trigonal BaSi2 [P-3m1], at 2 GPa
functional: HSE06 hybrid DFT
volume: 24.5 Å³/atom
lab value: BaSi2 (P-3m1) at ambient pressure: volume 25.20 Å³/atom (diffraction)

Mg2TaCu [I4/mmm]
functional: r2SCAN-L
volume: 17.1 Å³/atom

CdSiN2 [I-42d], biaxially strained by -1.2% in the (001) plane
functional: r2SCAN meta-GGA
volume: 11.7 Å³/atom

YNi3Al4 [Im-3m]
functional: BEEF-vdW
volume: 15.4 Å³/atom

CsCaP [P4/nmm], at 2 GPa
functional: DFT (PBEsol)
volume: 31.1 Å³/atom

Ca2RhNiZn [Imm2], at 6 GPa
functional: HSE06 hybrid DFT
volume: 18.4 Å³/atom

CaAg2In [Fm-3m], at 3 GPa
functional: rSCAN
volume: 20.6 Å³/atom

ordered Cd0.5Mg0.5Se [Pmc2_1]
functional: HSE06 hybrid DFT
volume: 27.7 Å³/atom

CsNa2Au3 [P4/mmm]
functional: DFT (PBEsol)
volume: 25.3 Å³/atom

Mo2P3 [P-6m2], biaxially strained by +1.5% in the (0001) plane
functional: HSE06 hybrid DFT
volume: 15.6 Å³/atom

LaPtZnAl2 [I4mm]
functional: r2SCAN+D3(BJ)-ATM
volume: 19.6 Å³/atom

Sr2TaNO3 [Cmcm], -1.2% biaxial strain in the (010) plane
functional: MACE-MPA-0 (machine-learned potential)
volume: 14.9 Å³/atom